DFT results

| crystal | symmetry | system | theory | result | measured |
|---|---|---|---|---|---|
| ScTlCs$_2$Cl$_6$ | P4/mmm | - | DFT (r2SCAN) | unit-cell edge length a 5.506 Å; unit-cell parameter c 11.10 Å; mass density 3.592 g/cc; average nearest-neighbor distance 2.827 Å | - |
| MoNb$_2$ZrS$_8$ | Imm2 | - | r2SCAN+D3(BJ) | unit-cell edge length a 3.333 Å; b lattice parameter 24.34 Å; unit-cell parameter c 5.833 Å; mass density 4.418 g/cc; average nearest-neighbor distance 2.459 Å | - |
| Mn6CoNi | P-6m2 | - | DFT (PBEsol) | unit-cell edge length a 2.445 Å; unit-cell parameter c 15.79 Å; mass density 9.082 g/cc; average nearest-neighbor distance 2.403 Å | - |
| Mg5HgSSe5 | R3 | - | hybrid DFT (HSE06) | unit-cell edge length a 7.283 Å; unit-cell parameter c 20.46 Å; mass density 3.969 g/cc; average nearest-neighbor distance 2.535 Å | - |
| NbS (niobium monosulfide) | P-6m2 | -0.75% uniaxial strain along [1-100] | DFT (r2SCAN) | unit-cell edge length a 3.284 Å; unit-cell parameter c 3.319 Å; mass density 6.663 g/cc; average nearest-neighbor distance 2.520 Å; shortest S–X distance (X in the first shell) 2.520 Å; distance from S to its farthest first-shell neighbor 2.525 Å | unstrained NbS (P-6m2): a = 3.35, c = 3.2 Å (diffraction) |
| Sc6AlN7 | I4/mmm | at 6 GPa | DFT (r2SCAN) | unit-cell edge length a 3.134 Å; unit-cell parameter c 30.78 Å; mass density 4.337 g/cc; average nearest-neighbor distance 2.151 Å; shortest Sc–X distance (X in the first shell) 2.087 Å; distance from Sc to its farthest first-shell neighbor 2.285 Å | - |
| CuAg3Si2Se6 | P1 | - | DFT (PBEsol) | unit-cell edge length a 6.916 Å; b lattice parameter 6.950 Å; unit-cell parameter c 7.080 Å; mass density 5.508 g/cc; average nearest-neighbor distance 2.368 Å; shortest Si–X distance (X in the first shell) 2.236 Å | - |
| Ti$_3$Si$_4$C$_7$ | R3m | +2.4% biaxial strain in the (0001) plane | DFT (r2SCAN) | unit-cell edge length a 3.241 Å; unit-cell parameter c 55.08 Å; mass density 3.380 g/cc; average nearest-neighbor distance 1.939 Å; shortest C–X distance (X in the first shell) 1.883 Å; distance from C to its farthest first-shell neighbor 2.081 Å | - |